First-principles data

Sn2GeSi2 (space group P1, #1), As atom occupying a Si lattice site (site 2 of 4), site fraction 1/12
functional: r2SCAN
ΔE_sub: 0.37 eV

Ba2Al3 (space group P-1), neutral Al vacancy (site 2 of 2), 30-atom cell
functional: HSE12s
N(E) within ~0.4 eV of E_F: 0.522 states/eV per atom

zinc-blende InSb (space group F-43m, #216), Gd atom occupying an In lattice site, site fraction 1/16
functional: HSE06
calculated maximum bandgap in the neighbourhood of the Fermi energy: 0.682 eV
calculated E_gap (HOMO-LUMO): 0.682 eV
net magnetic moment of the simulation cell (spin only): 7 μ_B
maximum local spin moment: 6.938 μ_B
measured: undoped InSb (F-43m): band gap 0.16 eV

GaCu2LaGe (space group P4/nmm, #129), (1 0 0) face, thickness t = 4.2 Å
functional: HISS
N(E) within ~0.2 eV of E_F: 0.702 states/eV per atom

tetragonal InAgSe2, (1 1 0) face, thickness t = 8.6 Å
functional: PBEsol
surface energy per unit area: 0.33 J m-2

Sn8Au2NiCo (space group I4/mmm, #139)
functional: HSE06
K_0: 85 GPa

Sn6Ru4Sc (space group I-42m, #121)
functional: PET-OMAD-S (machine-learned potential)
elastic modulus C44: 65.00 GPa
ν_VRH: 0.300
longitudinal sound velocity v_l (polycrystalline): 4.966 km s⁻¹
speed of sound (shear waves, polycrystal): 2.656 km s⁻¹
θ_D from the mean sound velocity: 323.7 K

CoFe2B2 (space group P4/mbm, #127), (1 0 1) face, thickness t = 3.8 Å
functional: PBEsol+SOC
calculated band gap: 0.00 eV

AgAuSc (space group P4/nmm, #129), (1 0 0) face, thickness t = 8.8 Å
functional: WC
WF: 3.89 eV

Cd9Al3Mn2 (space group C2, #5)
functional: PBEsol+DMFT
largest screened d-shell local moment in the paramagnetic phase: 3.174 μ_B
maximum instantaneous local moment of a d shell: 3.354 μ_B

InAsS3, neutral As-on-S antisite (next to 2 As and 1 In) in a sheet, periodic cell with 20 atoms
functional: HSE06
calculated maximum bandgap in the neighbourhood of the Fermi energy: 1.556 eV
calculated E_gap (HOMO-LUMO): 0.000 eV

TiSTe (space group P2/m, #10), I atom occupying a Te lattice site, site fraction 1/8
functional: LDA
N(E) within ~0.4 eV of E_F: 0.498 states/eV per atom